First-principles data

Q: What does HSE06+D3 give for monoclinic Sn8(CNTe)(SCN)7F8 (Cm)?
A: The calculated band gap is 3.35 eV.

Q: What does DFT-HSE06 give for rhombohedral copper chromium tantalum sulfide Cu2Cr3TaS8 (R-3m)?
A: The calculated band gap is 0.51 eV.

Task: estimate the DFT-HSE06 result for NaSr7Ag8(AsO4)8 (Cm).
Answer: calculated band gap 0.70 eV

Task: estimate the DFT-HSE06 result for orthorhombic mercury indium iodide Hg3InI4 (Cmcm).
Answer: calculated band gap 0.00 eV

Q: What does DD-r2SCANH with spin-orbit coupling give for orthorhombic silver metagermanate (P2_12_12_1)?
A: The calculated band gap is 1.71 eV.
Experiment gives Ag2GeO3 (phase not stated) a band gap of 1.8 eV.

Q: What does DFT-r2SCAN give for Zn3(BO3)(PO4) (Pna21)?
A: The calculated band gap is 3.84 eV.

Q: What does DFT-HSE06 give for tetragonal AgZn2BO4 (I-42m)?
A: The calculated band gap is 2.13 eV.

Q: What does DFT-HSE06 give for NaCl-type barium selenide?
A: The calculated band gap is 2.81 eV.
When it is measured, the band gap is 3.58 eV.

Task: estimate the DFT-HSE06 result for rhombohedral Al6C3N2 (R-3m).
Answer: calculated band gap 2.46 eV

Task: estimate the DFT-HSE06 result for Bi2O2(TeO3) (Aem2).
Answer: calculated band gap 3.14 eV
When it is measured, the band gap is 3.21 eV.

Task: estimate the r2SCAN+rVV10 result for cubic SrTiO3 (Pm-3m).
Answer: calculated band gap 2.31 eV
Experimentally, SrTiO3 (Pm-3m) has a band gap of 3.2 eV (298 K).

Task: estimate the r2SCANh result for cubic indium aluminum bismuth phosphide In24Al7BiP32 (P-43m).
Answer: calculated band gap 1.30 eV